Calculated properties

Within PBE, Al₃PAsSb (Cm) (remark: without LO-TO splitting) is found to have a highest zone-center phonon of 402 cm⁻¹.
Within MACE-MPA-0 (machine-learned potential), Li4Pd2AgAl (R-3m) (remark: without LO-TO splitting) is found to have a highest zone-center phonon of 422 cm⁻¹.
Within PBE, Al₂GaYN₄ (P3m1) (remark: without LO-TO splitting) is found to have a highest zone-center phonon of 771 cm⁻¹.
Within SevenNet-l3i5 (machine-learned potential), CuInO (Cmme) (remark: doubtful: it relaxed to a cell whose proportions differ from the given one's by over 8%; without LO-TO splitting) is found to have a highest zone-center phonon of 573 cm⁻¹.
Within SevenNet-l3i5 (machine-learned potential), MoV₂HfN₄ (P2/m) (remark: without LO-TO splitting) is found to have a highest zone-center phonon of 609 cm⁻¹.
Within Tersoff (force field), GeSi3 (P2/m) (-0.5% uniaxial strain along [100]) (remark: without LO-TO splitting) is found to have a highest zone-center phonon of 531 cm⁻¹. In the lab, Si0.75Ge0.25 (diamond-type random alloy, Fd-3m) shows a highest zone-centre phonon of 502 cm⁻¹ (film, 300 K, Raman scattering).
antifluorite Li₂Se was studied in PBEsol (remark: without LO-TO splitting), where its highest zone-center phonon equals 352 cm⁻¹.
Within r²SCAN+D4, alpha-AlLiO₂ (R3̄m) (remark: doubtful; without LO-TO splitting) is found to have a highest zone-center phonon of 743 cm⁻¹.
Within MACE-MPA-0 (machine-learned potential), SiC (R3m) (remark: without LO-TO splitting) is found to have a highest zone-center phonon of 957 cm⁻¹. Experimentally, SiC (3C (zinc blende), F-43m) has a highest zone-centre phonon of 797.5 cm⁻¹ (292 K, FTIR reflectance).
rocksalt HfC (biaxially strained by -1.5% in the (110) plane) was studied in PBE (remark: without LO-TO splitting), where its highest zone-center phonon equals 479 cm⁻¹.
PbSiAs₂ (R3m) was studied in LDA (remark: without LO-TO splitting), where its highest zone-center phonon equals 441 cm⁻¹.
Within PET-OMAD-S (machine-learned potential), ordered Sn₀.₂₅Si₀.₇₅ (P3m1) (under uniaxial strain of +1.6% in the [112̄0] direction, other dimensions fixed) (remark: without LO-TO splitting) is found to have a highest zone-center phonon of 436 cm⁻¹.
fluorite-type CoSi2 (Fm-3m) was studied in PBE (remark: without LO-TO splitting), where its highest zone-center phonon equals 337 cm⁻¹.
Sn₃AgAu₂ (P3̄m1) was studied in PBEsol (remark: without LO-TO splitting), where its highest zone-center phonon equals 178 cm⁻¹.
AlCuCs₂I₆ (Fm3̄m) was studied in PET-OMAD-S (machine-learned potential) (remark: without LO-TO splitting), where its highest zone-center phonon equals 207 cm⁻¹.
Within MACE-MPA-0+D3(BJ) (machine-learned potential), InAl2Sb3 (P3m1) (remark: without LO-TO splitting) is found to have a highest zone-center phonon of 303 cm⁻¹.
Co₂IrTa (P4/mmm) (under +2.25% shear between [110] and [001]) was studied in PET-OMat-S (machine-learned potential) (remark: without LO-TO splitting), where its highest zone-center phonon equals 243 cm⁻¹.
Ge2ZrHfO6 (P4/mmm) was studied in SevenNet-l3i5 (machine-learned potential) (remark: without LO-TO splitting), where its highest zone-center phonon equals 794 cm⁻¹.
Within PBEsol, Al₂RhIr (P4/mmm) (biaxially strained by +1% in the (001) plane) (remark: without LO-TO splitting) is found to have a highest zone-center phonon of 420 cm⁻¹.
Within PET-OMat-S (machine-learned potential), Ni3O4 (Fd-3m) (remark: without LO-TO splitting) is found to have a highest zone-center phonon of 564 cm⁻¹.
Within PBE, MoZnBa₂O₆ (Fm3̄m) (remark: without LO-TO splitting) is found to have a highest zone-center phonon of 746 cm⁻¹. Experiment gives it a highest zone-centre phonon of 785 cm⁻¹ (powder, Raman).
ordered Si₀.₅Sn₀.₅ (P3̄m1) was studied in PBE (remark: without LO-TO splitting), where its highest zone-center phonon equals 366 cm⁻¹.
rocksalt ZnO (biaxially strained by +4.5% in the (001) plane) was studied in PBE (remark: without LO-TO splitting), where its highest zone-center phonon equals 377 cm⁻¹. In experiments on ZnO (P63mc), the highest zone-centre phonon is 552 cm⁻¹ (the silent B1 mode, at 10 K, by inelastic neutron scattering, on a single crystal).
Ru₃Sb (Pmmn) was studied in PBE (remark: without LO-TO splitting), where its highest zone-center phonon equals 226 cm⁻¹.
Within LDA, AlCuSSe (R3m) (remark: without LO-TO splitting) is found to have a highest zone-center phonon of 528 cm⁻¹.
ordered GaTe₀.₅Se₀.₅ (R3m) (biaxially strained by -1.2% in the (0001) plane) was studied in LDA (remark: without LO-TO splitting), where its highest zone-center phonon equals 300 cm⁻¹.
ordered W₀.₅Mo₀.₅S₂ (P6̄m2) (biaxially strained by +0.75% in the (0001) plane) was studied in PET-OMat-S+D3(BJ) (machine-learned potential) (remark: without LO-TO splitting), where its highest zone-center phonon equals 458 cm⁻¹.
cubic perovskite NbCaO₃ was studied in r²SCAN (remark: without LO-TO splitting), where its highest zone-center phonon equals 655 cm⁻¹.
ordered Ge₁.₅Si₁.₅N₄ (Cc) was studied in PET-MAD-S 1.6 (machine-learned potential) (remark: without LO-TO splitting), where its highest zone-center phonon equals 987 cm⁻¹.
Within PET-MAD-S 1.6 (machine-learned potential), LaB₆ (Pm3̄m) (5 GPa) (remark: without LO-TO splitting) is found to have a highest zone-center phonon of 1110 cm⁻¹. Experiment gives LaB6 (Pm-3m) at ambient pressure a highest zone-centre phonon of 1258 cm⁻¹ (single crystal, A1g mode, highest of the Raman-active modes, Raman scattering).
Within PBEsol, ZnCa₃O₄ (P4/mmm) (same cell size and shape as Ca₃CdO₄) (remark: without LO-TO splitting) is found to have a highest zone-center phonon of 563 cm⁻¹.
SnCdS₂ (R3m) (under uniaxial strain of +1.5% in the [11̄00] direction, other dimensions fixed) was studied in PBE+D3(BJ) (remark: without LO-TO splitting), where its highest zone-center phonon equals 298 cm⁻¹.